First-principles data

orthorhombic PtCu3Al (space group Imm2, orthorhombic), +3.38% shear strain between [001] and [100]
functional: WC
DOS near EF (about ±0.2 eV): 0.308 states/eV per atom

cubic Co (cobalt metal) (space group Fm-3m, cubic), -2% uniaxial strain along [001]
functional: PBEsol+SOC
DOS near EF (about ±0.2 eV): 1.159 states/eV per atom
maximum atom-resolved spin moment: 1.625 μB
maximum absolute local orbital moment: 0.067 μB
expt.: Co (cubic close-packed (fcc), nanocrystalline, Fm-3m): ordered moment 1.8 μB (film, 21.6 nm, for Co, 300 K, SQUID magnetometry)

tetragonal BaSrCa4P2Bi2 (space group I4mm, tetragonal)
functional: WC
me*: 0.16 m₀

tetragonal Fe8Si (space group I4/mmm, tetragonal), no spin
functional: DFT (PBEsol)
a-axis length: 7.261 Å
c: 3.429 Å
density: 8.723 g cm⁻³
average nearest-neighbour interatomic distance: 2.343 Å

Cd3Zn5S6Te2 (space group P3m1)
functional: DFT (PBEsol)
polycrystalline shear modulus in the Voigt-Reuss-Hill approximation: 23.30 GPa
isotropic Young's modulus in the Voigt–Reuss–Hill (VRH) scheme: 62.11 GPa
single-crystal elastic constant C11: 93.67 GPa
single-crystal elastic constant C12: 47.10 GPa
single-crystal elastic constant C13: 40.77 GPa

chlorothiazide (C7H6ClN3O4S2) (space group P1, triclinic), +1.5% biaxial strain in the (001) plane, other dimensions held
functional: rVV10
remark: doubtful: the k-points may have missed a band edge, or a crossing of bands
me*: 5.14 m₀

hexagonal WN (tungsten mononitride) (space group P63/mmc, hexagonal), on the lattice of NbN
functional: r2SCAN meta-GGA
average nearest-neighbour interatomic distance: 2.210 Å
avg. NN distance at the W site (6 neighbors): 2.222 Å

monoclinic PdSiSe3 (space group C2/m, monoclinic), +2% uniaxial strain along [100], other dimensions held
functional: vdW-DF2
calculated bandgap energy: 1.01 eV

rhombohedral Fe7Re6 (space group R-3m, rhombohedral)
functional: PET-OMat-S (machine-learned potential)
volume: 12.4 Å³/atom

Al2B4As3PSb2 (space group Cm)
functional: r²SCANh+SOC
calculated minimum direct band gap: 1.171 eV

cubic Pt7Ag (space group Fm-3m, cubic)
functional: HSE06 hybrid DFT
remark: without LO-TO splitting
highest optical phonon frequency at Γ: 216 1/cm

trigonal PtSn2Nb2S10 (space group P-3m1, trigonal), at 4 GPa
functional: r²SCAN+rVV10
DOS near EF (about ±0.4 eV): 0.249 states/eV per atom

cubic Y3SnN (space group Pm-3m, cubic)
functional: r2SCAN meta-GGA
remark: doubtful
ΔEf: -1.24 eV/atom

rhombohedral PbSi7C3Ge5 (space group R3m, rhombohedral)
functional: OFR2
DOS near EF (about ±0.4 eV): 0.106 states/eV per atom

tetragonal Ga2Al4P3Sb3 (space group P-4m2, tetragonal), P-4m2 order with 44% unlike pairs
functional: AM05
volume: 24.8 Å³/atom

rhombohedral Au4In2Sn (space group R-3m, rhombohedral)
functional: DFT (PBEsol)
volume: 20.9 Å³/atom

orthorhombic C4H10N2O2 (space group Pnma, orthorhombic), +0.8% biaxial strain in the (100) plane
functional: revPBE0
calculated minimum direct band gap: 6.975 eV

rhombohedral TaAl5 (space group R32, rhombohedral)
functional: HSE06 hybrid DFT
calculated bandgap energy: 0.00 eV

ZrV2 (space group P6/mmm)
functional: HSE12s
calculated bandgap energy: 0.00 eV
expt.: ZrV2 (Fd-3m): band gap 0 eV (a metal, no gap)

tetragonal NbPt5Zn2 (space group I4/mmm, tetragonal), -2% biaxial strain in the (001) plane
functional: MS-PBEl
DOS near EF (about ±0.2 eV): 0.384 states/eV per atom

cubic AuIF6 (space group Fm-3m, cubic)
functional: PET-MAD-S 1.6 (machine-learned potential)
minimum optical phonon frequency ω_min at the Γ point (imaginary modes negative): 26.61 1/cm

TiSnTe4 (space group Cmc21)
functional: rev-vdW-DF2
volume: 29.9 Å³/atom

Ca3SeTe2 (space group P-3m1)
functional: DFT (PBEsol)
minimum optical phonon frequency ω_min at the Γ point (imaginary modes negative): 75.13 1/cm
relative permittivity εr (electronic contribution, averaged over directions): 6.608
long-wavelength index of refraction (isotropic average): 2.571
Δn (ne − no): -0.013

tetragonal Sr2Rh4NiP3 (space group P-4m2, tetragonal), +1% biaxial strain in the (100) plane
functional: SevenNet-0 (machine-learned potential)
volume: 17.1 Å³/atom